PET-OMat-S (machine-learned potential) gives Mg<sub>3</sub>HgGe<sub>2</sub>Se<sub>8</sub> in C2 a volume of 27.3 Å³/atom.
PBE gives Sc<sub>2</sub>AlIn<sub>3</sub>N<sub>6</sub> in P1 a volume of 14.5 Å³/atom.
SevenNet-0 (machine-learned potential) gives akimotoite (MgSiO<sub>3</sub>) in R-3 a volume of 9.1 Å³/atom. When it is measured, the volume is 8.75 Å³/atom (diffraction).
PBE predicts that TaFe in Pm-3m has a volume of 14.4 Å³/atom.